AgLiO₂ (C2/c, no. 15) / r2SCAN+D4 / ΔHf -0.83 eV/atom
MgBeZn2Te4 (R3m), -1.6% biaxial strain in the (10-10) plane / GGA-PBEsol / E_strained − E_unstrained 4.007 meV atom⁻¹ / mean biaxial stress (tension positive) -1.468 GPa
BeRb₂O₂ (I4/mmm, no. 139) / HSEsol / average volume per atom 20.3 Å^3/atom
Zr2InAl (P4/mmm), +1% biaxial strain in the (100) plane / r²SCAN / average volume per atom 20.8 Å^3/atom
ZnIr₂Zr (P4/mmm, no. 123) / GGA-PBEsol / C33 311.3 GPa / C44 99.95 GPa / free-carrier plasma energy averaged over all directions 4.036 eV / ab-plane unscreened plasma frequency 3.819 eV / c-axis Drude plasma frequency 4.438 eV / product of resistivity and electron mean free path, averaged over directions 21.30 10⁻¹⁶ Ω m²
W5Ru3 (Pm), on the lattice of W5Mo3 / HSEsol / calculated energy gap 0.00 eV
ZnBaAsH (P4/nmm, no. 129) / PET-MAD-S 1.6 (machine-learned potential) / ΔHf -0.80 eV/atom
full-Heusler Co₂MnSi, under biaxial strain of +3% in the (110) plane / MACE-MPA-0 (machine-learned potential) / average volume per atom 11.5 Å^3/atom; vs experimental value: unstrained Co2MnSi (Fm-3m): volume = 11.09 Å³/atom (diffraction)
BaCaPCl (R3m) / GGA-PBEsol / orientationally averaged refractive index in the long-wavelength limit 2.429
GaBAs₂ (P3m1, no. 156), under biaxial strain of -1.2% in the (0001) plane / PET-OMAD-S+D3(BJ) (machine-learned potential) / E_strained − E_unstrained 3.239 meV atom⁻¹ / mean biaxial stress (tension positive) -2.528 GPa
AlInCdSe₃Te (P1, no. 1), +3.6% axial strain in the [100] direction / r²SCAN (remark: without LO-TO splitting) / highest Γ-point phonon frequency 349 cm^-1
RhSrSi₃ (I4mm, no. 107) / r²SCAN / electrical resistivity at 300 K 29.5 micro-ohm cm
InSbS₃ (Cmc2₁, no. 36), -1.2% axial strain in the [010] direction / r2SCAN+D3(BJ) (remark: without LO-TO splitting) / highest Γ-point phonon frequency 319 cm^-1
Ni3Sn (P63/mmc), +2.4% uniaxial strain along [1-100] / HSEsol+SOC / calculated energy gap 0.00 eV; vs experimental value: unstrained Ni3Sn (P63/mmc): band gap = 0 eV (a metal, no gap)
In₆P₃AsSb₂ (P3m1, no. 156) / r²SCAN / lowest zone-center optical phonon frequency (negative if imaginary) 26.19 cm^-1
Bi3SbO2Se4 (Cm) / GGA-PBEsol (remark: doubtful) / total (electronic + ionic) dielectric constant 61.4